Simulation summary

When Zn4RbAs3 (P4/mmm) is measured, the volume is 22.52 Å³/atom (200 K, diffraction). According to r²SCAN+rVV10, hexagonal Zn₄RbAs₃ in P6₃/mmc, No. 194 has a volume per atom of 22.4 A^3/atom.
At the HSE06 level, K2Ti2O5 in C2/m shows a calculated bandgap of 5.05 eV.
At the PBE level, hexagonal Pt₃Hf in P6₃/mmc, No. 194 shows a rigidity modulus of 93.8 GPa and an elastic modulus of 248 GPa.
At the r2SCAN level, monoclinic CrBiRb₅O₃ in P2₁/m, No. 11 shows a volume per atom of 33.8 A^3/atom.
According to HSE06, monoclinic VTaYLuO₈ in P2, No. 3 has a calculated lowest direct bandgap of 3.94 eV.
According to r2SCAN, orthorhombic LiS·H₂O in Immm, No. 71 has a formation energy from the elements of -1.03 eV atom⁻¹.
In the lab, GaGeTe (R-3m) shows a density of 5.46 g/cm³ (rhombohedral, calculated from lattice parameters, X-ray). At the PBE level, GaGeTe in R-3m shows a theoretical density of 4.81 g/cm³, a signed distance to the hull of all other phases (positive above) of 1 meV per atom and a cohesive energy per atom of 3.17 eV atom⁻¹.
At the r²SCAN+U level, orthorhombic GaNi₂OF₅ in Pca2₁, No. 29 shows a largest atomic magnetic moment of 1.75 μB, a μ0M of 0.00 T and an energetic preference for ferromagnetism over the lowest-lying alternative ordering of -14 meV per magnetic atom.
According to HSE06, Ba2BiI in R-3m has a calculated lowest direct bandgap of 1.47 eV.
According to r2SCAN, cubic perovskite CuRbF₃ has a theoretical density of 5.06 g/cm³, a signed distance to the hull of all other phases (positive above) of 36 meV per atom, a cohesive energy per atom of 3.80 eV atom⁻¹ and a D(EF) of 0.20 per eV per atom.
According to r2SCAN, orthorhombic AlAuRb₂C₆ in Pmm2, No. 25 has a formation energy from the elements of 0.22 eV atom⁻¹.
When MnO (manganosite, Fm-3m) is measured, the band gap is 3.6 eV. At the HSE06 level, orthorhombic MnO in Pbca, No. 61 shows a calculated bandgap of 1.80 eV.
In experiments on CrMnLiF6 (phase not stated), the saturation moment per atom is 0.456 μB (4.2 K). According to HSE06, tetragonal CrMnLiF₆ in P4₂nm, No. 102 has a largest atomic magnetic moment of 4.26 μB, a μ0M of 0.00 T and an energetic preference for ferromagnetism over the lowest-lying alternative ordering of -3 meV per magnetic atom.
At the PBE level, cubic Ga₁₃U₄ in Im-3m, No. 229 shows a formation energy from the elements of -0.21 eV atom⁻¹.
According to PBE, Ca5Au3 in I4/mcm has a formation energy from the elements of -0.69 eV atom⁻¹.
According to r2SCAN, cubic Hf₂BN in Fd-3m, No. 227 has a magnetic moment of 0.00 Bohr magnetons per atom.
According to HSE06, rhombohedral WPb₂SrO₆ in R3, No. 146 has a calculated bandgap of 3.54 eV.
At the r2SCAN level, monoclinic RhNaAs in P2₁/c, No. 14 shows a magnetic moment of 0.00 Bohr magnetons per atom.
At the r2SCAN level, hexagonal In₂Sr in P6₃/mmc, No. 194 shows a magnetic moment of 0.00 Bohr magnetons per atom.
According to PBE, cubic PdCsF₃ in Pm-3m, No. 221 has a magnetic moment of 0.00 Bohr magnetons per atom.
According to r2SCAN, tetragonal Ru₂BaSb₂ in I4/mmm, No. 139 (spin polarisation off) has a theoretical density of 7.86 g/cm³, a cohesive energy per atom of 4.47 eV atom⁻¹ and a D(EF) of 0.32 per eV per atom.
According to r2SCAN, monoclinic In₃Ho₅ in C2/m, No. 12 has a theoretical density of 8.54 g/cm³, a signed distance to the hull of all other phases (positive above) of 13 meV per atom and a D(EF) of 0.85 per eV per atom.
At the r2SCAN level, hexagonal CsGe₂ in P6₃/mmc, No. 194 shows a magnetic moment of 0.00 Bohr magnetons per atom.
According to PBE, tetragonal MgEuLa in I4mm, No. 107 has a formation energy from the elements of -0.05 eV atom⁻¹.